## tetragonal NiCsO₂ (P4₁2₁2)
HSE06 results
volume: 17.9 Å³/atom

## tetragonal Al₄Fe₃Ge (P4/nmm)
r2SCAN results
volume: 12.5 Å³/atom

## MgZn3S4 (I4/mmm)
r2SCAN results
volume: 16.6 Å³/atom

## monoclinic ferric vanadate (FeVO₄) (Pc)
r2SCAN+U results
volume: 10.5 Å³/atom
lab value: FeVO4 (Cmcm): volume = 11.86 Å³/atom (diffraction)

## triclinic Sn₃Si (P1̄)
r2SCAN results
volume: 31.3 Å³/atom

## orthorhombic IrNiO₄ (Cmmm)
r2SCAN results
volume: 10.2 Å³/atom

## GeC (C2/m)
r2SCAN+rVV10 results
volume: 16.8 Å³/atom

## La4Ti2ReO12 (R-3)
r2SCAN+U results
volume: 12.5 Å³/atom

## CuSn(OH)6 (P-1)
r2SCAN+rVV10 results
volume: 8.2 Å³/atom

## rhombohedral Zn₃RhAs₃ (R3̄)
r2SCAN+rVV10 results
volume: 16.5 Å³/atom

## monoclinic Ni₃Sm₅C (P2₁/m)
r2SCAN results
volume: 22.3 Å³/atom

## Co4Si3 (Im-3m)
r2SCAN results
volume: 11.0 Å³/atom

## triclinic NbAlInTe₅ (P1̄)
r2SCAN+rVV10 results
volume: 32.0 Å³/atom

## BaCaS2 (I41/amd)
r2SCAN results
volume: 28.4 Å³/atom

## triclinic Li₃WO₅H (P1̄)
r2SCAN results
volume: 9.1 Å³/atom

## triclinic SnAu₂S₄ (P1̄), no spin
r2SCAN+rVV10 results
volume: 25.6 Å³/atom